First-principles data

When BaSrLaFeO<sub>6</sub> (space group #216) is calculated with DFT (PBEsol) (remark: not the ground state), the formation energy from the elements is -2.48 eV atom⁻¹. We ran DFT (r2SCAN) on the tantalum zirconium cobalt silicide TaZrCoSi<sub>2</sub> (space group #12) and found that its formation energy from the elements is -0.75 eV atom⁻¹. We ran hybrid DFT (HSE06) on Ti4MoGeSi2 (space group Cmcm) (remark: doubtful: it includes the strain energy of another functional's geometry) and found that its formation energy from the elements is -0.52 eV atom⁻¹. When Cd<sub>3</sub>AsCl<sub>3</sub> (space group #6) is calculated with vdW-DF3-opt2, the formation energy from the elements is -0.77 eV atom⁻¹. We ran PBEsol+D3(BJ) on intermetallic AgCuSn (space group #139) and found that its formation energy from the elements is 0.00 eV atom⁻¹. We ran RPA@PBEsol on MnZn (space group P4/mmm) (remark: doubtful: it includes the strain energy of another functional's geometry) and found that its formation energy from the elements is 0.00 eV atom⁻¹. We ran DFT (r2SCAN) on the rubidium iridium bromide Rb<sub>2</sub>IrBr<sub>5</sub> (space group #123) and found that its formation energy from the elements is -1.26 eV atom⁻¹. When the iron nickel boride FeNiB<sub>2</sub> (space group #74) is calculated with r2SCAN+rVV10 (remark: doubtful: it includes the strain energy of another functional's geometry), the formation energy from the elements is -0.24 eV atom⁻¹. When the lead bismuth zirconium oxide PbBi<sub>2</sub>ZrO<sub>6</sub> (space group #146) is calculated with hybrid DFT (HSE06), the formation energy from the elements is -1.79 eV atom⁻¹. We ran vdW-DF2 on Mo2SbTe3 (space group P-3m1) (remark: doubtful: it includes the strain energy of another functional's geometry) and found that its formation energy from the elements is 0.49 eV atom⁻¹. We ran DFT (r2SCAN) on the chromium nickel sulfide CrNi<sub>3</sub>S<sub>4</sub> (space group #215) and found that its formation energy from the elements is -0.58 eV atom⁻¹. We ran hybrid DFT (HSE06) on Hf<sub>3</sub>Ta<sub>2</sub>SbN<sub>6</sub> (space group #156) (remark: doubtful: it includes the strain energy of another functional's geometry) and found that its formation energy from the elements is -1.14 eV atom⁻¹. When PbSn4CdSe6 (space group P2/m) is calculated with MS-PBEl, the formation energy from the elements is -0.37 eV atom⁻¹. When CdMg<sub>4</sub>S<sub>2</sub>Se<sub>3</sub> (space group #119) is calculated with DFT (PBEsol), the formation energy from the elements is -1.15 eV atom⁻¹. When intermetallic Ta<sub>2</sub>Nb<sub>3</sub>Ti<sub>2</sub> (space group #166) is calculated with r2SCAN+SOC, the formation energy from the elements is 0.06 eV atom⁻¹. When Sn3Se4Te2 (space group P3m1) is calculated with rev-vdW-DF2, the formation energy from the elements is -0.11 eV atom⁻¹. In experiments on PbSO3 (Pnma), the formation enthalpy is -657 kJ/mol (298.15 K). We ran DFT (PBEsol) on PbSO3 (space group P21/m) and found that its formation energy from the elements is -1.39 eV atom⁻¹. When the potassium platinum phosphide K<sub>4</sub>PtP<sub>2</sub> (space group #166) is calculated with DFT (r2SCAN), the formation energy from the elements is -0.49 eV atom⁻¹. When the cerium nickel germanide CeNiGe (space group #194) is calculated with PET-OMat-S (machine-learned potential), the formation energy from the elements is -0.73 eV atom⁻¹. When SnPtS<sub>3</sub>Te (space group #156) is calculated with rev-vdW-DF2, the formation energy from the elements is -0.31 eV atom⁻¹. We ran DFT (PBEsol) on intermetallic LaNiCd (space group #189) and found that its formation energy from the elements is -0.33 eV atom⁻¹. We ran PET-OMat-S (machine-learned potential) on intermetallic Ca<sub>2</sub>Cu<sub>3</sub>AlGa<sub>4</sub> (space group #115) and found that its formation energy from the elements is -0.34 eV atom⁻¹. When intermetallic Ti<sub>8</sub>Cr (space group #139) is calculated with rVV10 (remark: doubtful: it includes the strain energy of another functional's geometry), the formation energy from the elements is 0.09 eV atom⁻¹. In the lab, HgSe (sphalerite, F-43m) shows a formation enthalpy of -59.413 kJ/mol, or -0.30789 eV/atom (298 K). When mercury selenide (HgSe) (space group #194) is calculated with hybrid DFT (HSE06) (remark: doubtful: it includes the strain energy of another functional's geometry), the formation energy from the elements is -0.19 eV atom⁻¹. When intermetallic Sr<sub>5</sub>Ca (space group #123) is calculated with DFT (r2SCAN), the formation energy from the elements is 0.01 eV atom⁻¹. When the lutetium scandium gallium nitride Lu<sub>2</sub>Sc<sub>3</sub>Ga<sub>2</sub>N<sub>7</sub> (space group #107) is calculated with MS0 (remark: doubtful: it includes the strain energy of another functional's geometry), the formation energy from the elements is -1.35 eV atom⁻¹. We ran DFT-LDA on PbSn2Se3 (space group P21/m) (remark: doubtful: it includes the strain energy of another functional's geometry) and found that its formation energy from the elements is -0.41 eV atom⁻¹. We ran DFT (r2SCAN) on intermetallic Zr<sub>2</sub>Rh<sub>2</sub>GaAl (space group #187) and found that its formation energy from the elements is -0.82 eV atom⁻¹. We ran DFT-LDA on ordered Cs<sub>0.5</sub>Li<sub>0.5</sub>O (space group #15) (remark: doubtful: it includes the strain energy of another functional's geometry) and found that its formation energy from the elements is -1.53 eV atom⁻¹. When the iron cobalt germanide FeCo<sub>3</sub>Ge (space group #63) is calculated with SevenNet-l3i5 (machine-learned potential), the formation energy from the elements is -0.18 eV atom⁻¹. Measurements on Zn2TiO4 (Fd-3m) find a formation enthalpy of -1650 kJ/mol (298 K, experimental value quoted from Kubaschewski's tables). We ran DFT (r2SCAN) on zinc orthotitanate (Zn<sub>2</sub>TiO<sub>4</sub>) (space group #139) and found that its formation energy from the elements is -1.99 eV atom⁻¹. When TiWCo<sub>5</sub>CuAl<sub>4</sub> (space group #47) is calculated with MACE-MPA-0 (machine-learned potential), the formation energy from the elements is -0.36 eV atom⁻¹.